First-principles data

PBEsol predicts that CrMnPt4Al2 (P4mm) has a volume of 14 A^3/atom. r2SCAN+D3(BJ) gives Rb2LiAsF6 (Fm-3m) a volume of 14 A^3/atom. PBEsol predicts that Fe6GaGe (P4/mmm) ((001) plane strained biaxially by -1.5%) has a volume of 11 A^3/atom. PET-OMat-S (machine-learned potential) predicts that Sr3CuMoO6 (C2/c) has a volume of 15 A^3/atom. PET-OMat-S (machine-learned potential) predicts that Zr3TaC2N2 (R-3m) (+1% biaxial strain in the (0001) plane) has a volume of 12 A^3/atom. PBE0-1/3 gives BeCAs2 (I-42d) a volume of 15 A^3/atom. PET-MAD-S 1.6+D3(BJ) (machine-learned potential) gives BaSrNH (Cm) (-2% biaxial strain in the (010) plane) a volume of 20 A^3/atom. TM gives SrPd2O6 (P-31m) a volume of 14 A^3/atom. Experiment gives LiO (P63/mmc) a volume of 8.47 Å³/atom (diffraction). MS2 predicts that lithium peroxide (LiO) (F-43m) has a volume of 11 A^3/atom. r2SCAN gives InGaAl4P2As4 (C2/m) a volume of 18 A^3/atom. rVV10 predicts that TiSnS2Se2 (Cm) has a volume of 24 A^3/atom. vdW-DF3-opt2 gives Cd3SbCl3 (Pm) a volume of 32 A^3/atom.